First-principles data

| Compound | Space group | Case | Method | Result | lab value |
|---|---|---|---|---|---|
| SbSO | I4/mmm | - | r²SCAN | lattice constant a 3.817 Å; lattice constant c 14.30 Å; density 5.414 g/cm³; mean distance to the nearest neighbour 2.196 Å | - |
| Nb<sub>2</sub>HfSi<sub>2</sub>C<sub>5</sub> | R3m | - | r²SCAN | lattice constant a 3.289 Å; lattice constant c 41.67 Å; density 6.134 g/cm³; mean distance to the nearest neighbour 1.975 Å; shortest distance from C to its first shell of neighbours 1.843 Å; longest distance from C to its first shell of neighbours 2.224 Å | - |
| ordered Sc<sub>0.4</sub>In<sub>0.2</sub>Ga<sub>0.4</sub>N | R3m | - | r²SCAN | lattice constant a 3.144 Å; lattice constant c 38.22 Å; density 6.309 g/cm³; mean distance to the nearest neighbour 2.200 Å; shortest distance from Sc to its first shell of neighbours 2.219 Å; longest distance from Sc to its first shell of neighbours 2.243 Å | - |
| Sn | Cmcm | -3% (001) biaxial strain | r²SCAN | lattice constant a 4.502 Å; lattice constant b 12.52 Å; lattice constant c 15.61 Å; density 5.378 g/cm³; mean distance to the nearest neighbour 2.777 Å; shortest distance from Sn to its first shell of neighbours 2.767 Å | unstrained Sn (white (β), I41/amd): density = 7.28 g/cm³ (298 K) |
| WTa<sub>3</sub> | Immm | - | r²SCAN | lattice constant a 3.256 Å; lattice constant b 4.626 Å; lattice constant c 9.261 Å; density 17.30 g/cm³; mean distance to the nearest neighbour 2.778 Å; shortest distance from W to its first shell of neighbours 2.761 Å | - |
| CsInI3 | R-3 | (0001) biaxial strain, ε = +1.5% | GGA-PBEsol | lattice constant a 8.650 Å; lattice constant c 20.43 Å; density 4.731 g/cm³; mean distance to the nearest neighbour 3.225 Å; shortest distance from Cs to its first shell of neighbours 4.088 Å; longest distance from Cs to its first shell of neighbours 4.562 Å | - |
| SnO2 | I4/m | - | r²SCAN | lattice constant a 10.67 Å; lattice constant c 3.197 Å; density 5.501 g/cm³; mean distance to the nearest neighbour 2.057 Å; shortest distance from Sn to its first shell of neighbours 2.046 Å; longest distance from Sn to its first shell of neighbours 2.111 Å | SnO2 (tetragonal, P42/mnm): density = 7 g/cm³ |
| PdHF<sub>6</sub> | C2/m | -0.75% (001) biaxial strain | r2SCAN+D3(BJ) | lattice constant a 4.910 Å; lattice constant b 8.132 Å; lattice constant c 5.130 Å; density 4.043 g/cm³; mean distance to the nearest neighbour 1.595 Å; shortest distance from Pd to its first shell of neighbours 1.866 Å | - |
| A15 IrV<sub>3</sub> | - | - | r²SCAN | lattice constant a 4.762 Å; density 10.61 g/cm³; mean distance to the nearest neighbour 2.451 Å; shortest distance from V to its first shell of neighbours 2.381 Å; longest distance from V to its first shell of neighbours 2.916 Å | a = 4.785 Å (Cr3Si type) |
| C<sub>12</sub>H<sub>4</sub>I<sub>4</sub>Se<sub>2</sub>S<sub>4</sub> | P-1 | - | r2SCAN+rVV10 | lattice constant a 7.390 Å; lattice constant b 8.354 Å; lattice constant c 8.868 Å; density 3.432 g/cm³; mean distance to the nearest neighbour 1.495 Å | - |
| Be<sub>4</sub>Hg<sub>3</sub>S<sub>3</sub>Te<sub>4</sub> | R3m | - | r²SCAN | lattice constant a 4.023 Å; lattice constant c 71.91 Å; density 6.152 g/cm³; mean distance to the nearest neighbour 2.380 Å | - |
| CuUAs<sub>2</sub> | P4/nmm | - | GGA-PBEsol | lattice constant a 3.905 Å; lattice constant c 9.324 Å; density 10.54 g/cm³; mean distance to the nearest neighbour 2.667 Å | density = 10.04 g/cm³ (tetragonal) |
| ordered TaPtAl<sub>0.5</sub>In<sub>0.5</sub> | P-4m2 | - | HSE06 | lattice constant a 4.322 Å; lattice constant c 6.128 Å; density 12.97 g/cm³; mean distance to the nearest neighbour 2.635 Å | - |
| Cu2ZnGeS3Te | Cm | P1 order with 50% unlike pairs | r²SCAN | lattice constant a 7.653 Å; lattice constant b 7.787 Å; lattice constant c 6.694 Å; density 4.960 g/cm³; mean distance to the nearest neighbour 2.326 Å | - |
| Ti<sub>5</sub>ScN<sub>6</sub> | C2/m | under 2 GPa pressure | r²SCAN | lattice constant a 5.229 Å; lattice constant b 9.054 Å; lattice constant c 5.229 Å; density 5.240 g/cm³; mean distance to the nearest neighbour 2.111 Å; shortest distance from N to its first shell of neighbours 2.100 Å | - |
| Cu2Ag6In | Immm | - | r²SCAN | lattice constant a 4.045 Å; lattice constant b 8.556 Å; lattice constant c 8.591 Å; density 9.930 g/cm³; mean distance to the nearest neighbour 2.769 Å | - |
| Al<sub>5</sub>Cr<sub>2</sub>V<sub>2</sub> | Immm | +2% (001) biaxial strain | GGA-PBEsol | lattice constant a 3.768 Å; lattice constant b 8.275 Å; lattice constant c 8.196 Å; density 4.429 g/cm³; mean distance to the nearest neighbour 2.594 Å; longest distance from V to its first shell of neighbours 2.931 Å | - |
| Fe<sub>6</sub>CN<sub>2</sub> | P-31m | under 15 GPa pressure | GGA-PBEsol | lattice constant a 4.559 Å; lattice constant c 4.286 Å; density 8.072 g/cm³; mean distance to the nearest neighbour 1.862 Å; shortest distance from N to its first shell of neighbours 1.861 Å; longest distance from N to its first shell of neighbours 1.861 Å | - |
| B<sub>7</sub>N<sub>3</sub>P<sub>3</sub>As | Imm2 | - | r²SCAN | lattice constant a 2.975 Å; lattice constant b 2.983 Å; lattice constant c 29.37 Å; density 3.640 g/cm³; mean distance to the nearest neighbour 1.792 Å; shortest distance from B to its first shell of neighbours 1.697 Å | - |
| WCl<sub>3</sub>Br | C2/m | under 0.5 GPa pressure | r2SCAN+D3(BJ) | lattice constant a 11.93 Å; lattice constant b 6.589 Å; lattice constant c 7.970 Å; density 5.169 g/cm³; mean distance to the nearest neighbour 2.378 Å; shortest distance from Br to its first shell of neighbours 2.652 Å | - |
| FeNb<sub>2</sub>Ta<sub>3</sub> | Cmmm | NM calculation | r²SCAN | lattice constant a 4.521 Å; lattice constant b 13.77 Å; lattice constant c 3.214 Å; density 13.02 g/cm³; mean distance to the nearest neighbour 2.739 Å | - |
| Ba2DyBiO6 | Fm-3m | at 8 GPa | GGA-PBEsol | lattice constant a 8.428 Å; density 8.233 g/cm³; mean distance to the nearest neighbour 2.268 Å; shortest distance from Ba to its first shell of neighbours 2.980 Å; longest distance from Ba to its first shell of neighbours 2.980 Å; change in volume -5.453 % | Ba2DyBiO6 (Fm-3m) at ambient pressure: a = 8.583 Å (diffraction) |
| AgH<sub>4</sub>WNS<sub>4</sub> | I-4 | - | HSE06+D3 | lattice constant a 7.973 Å; lattice constant c 5.870 Å; density 3.898 g/cm³; mean distance to the nearest neighbour 1.697 Å | a = 7.971, c = 5.839 Å (powder diffraction) |
| Ge<sub>2</sub>Si<sub>2</sub>C | Imm2 | - | r²SCAN | lattice constant a 3.602 Å; lattice constant b 3.635 Å; lattice constant c 25.93 Å; density 4.177 g/cm³; mean distance to the nearest neighbour 2.170 Å; shortest distance from Ge to its first shell of neighbours 2.097 Å | - |